Simulation summary

| Compound | Space group | Case | Functional | Remark | Work function [eV] | observed |
|---|---|---|---|---|---|---|
| Sb2Te3 | - | Cl substituting for Te (3-fold site) in a sheet, 1 in 36 | DFT (PBEsol) | doubtful | 4.2 | - |
| Bi3Se3O | P63/m | (0001) facet, 6.0 Å film | GAM | - | 3.5 | - |
| Ag | Fm-3m | (311) facet, 4.9 Å film | DFT (PBEsol) | - | 4.3 | Ag (Fm-3m): work function 4.74 eV |
| LaRuSn | C2/m | (001) surface, 14.9 Å film | HSE06 hybrid DFT | - | 2.8 | - |
| ZrBi | P213 | (001) facet, 8.6 Å film | HSE06 hybrid DFT | - | 3.9 | - |
| Rh4InSe8 | F-43m | (001) facet, 15.8 Å film | r2SCAN+D3(BJ)-ATM | - | 5.4 | - |
| Y2C | P-3m1 | (11-20) facet, 8.9 Å film | HSE06 hybrid DFT | - | 2.8 | Y2C (R-3m): work function 2.9 eV (polycrystal, photoelectron spectroscopy) |
| RuRhPtAl3 | Amm2 | (010) facet, 4.2 Å film | mBEEF | - | 5.0 | - |